{"compound": "intermetallic PrZnSn", "space_group": "P63/mmc, no. 194", "method": "r²SCAN", "volume [Å³ per atom]": 25}
{"compound": "Mg2Ga2Te2S3", "space_group": "P-3m1, no. 164", "method": "HSE", "volume [Å³ per atom]": 25}
{"compound": "CaCu4As3 (calcium copper arsenide)", "space_group": "P4/mmm, no. 123", "method": "r²SCAN", "volume [Å³ per atom]": 17}
{"compound": "W2N (tungsten nitride)", "space_group": "I41/amd, no. 141", "method": "rev-vdW-DF2", "volume [Å³ per atom]": 12}
{"compound": "CdGaSbS", "space_group": "Pmn21, no. 31", "method": "r²SCAN+rVV10", "volume [Å³ per atom]": 27}
{"compound": "IrN2 (iridium nitride)", "space_group": "P21/c, no. 14", "method": "r²SCAN", "volume [Å³ per atom]": 9}
{"compound": "intermetallic Na3HgBi", "space_group": "R3m, no. 160", "method": "r²SCAN+rVV10", "volume [Å³ per atom]": 26}
{"compound": "AgZn2AlS4 (silver zinc aluminum sulfide)", "space_group": "I-42m, no. 121", "method": "HSE", "volume [Å³ per atom]": 21}
{"compound": "CaMn2F6 (calcium manganese fluoride)", "space_group": "P42/mnm, no. 136", "method": "r²SCAN+U", "volume [Å³ per atom]": 14}
{"compound": "ordered ZnTe0.25S0.75", "space_group": "Pmn21, no. 31", "method": "r²SCAN+rVV10", "volume [Å³ per atom]": 21}
{"compound": "Ge3Te4", "space_group": "Fd-3m, no. 227", "method": "r²SCAN", "volume [Å³ per atom]": 31}
{"compound": "Hf3ZnO (hafnium zinc oxide)", "space_group": "Cmcm, no. 63", "method": "r²SCAN+rVV10", "volume [Å³ per atom]": 16}
{"compound": "Sc4ZnS2", "space_group": "I4/mmm", "method": "r²SCAN", "volume [Å³ per atom]": 20}
{"compound": "SrBiFeTiO6", "space_group": "R3, no. 146", "method": "r²SCAN", "volume [Å³ per atom]": 12}
{"compound": "LaY7O12 (lanthanum yttrium oxide)", "space_group": "C2/c, no. 15", "method": "HSE", "volume [Å³ per atom]": 15}
{"compound": "Ca2Nb2O7", "space_group": "P21", "method": "r²SCANh", "volume [Å³ per atom]": 13, "experiment": "volume 12.75 Å³/atom (diffraction)"}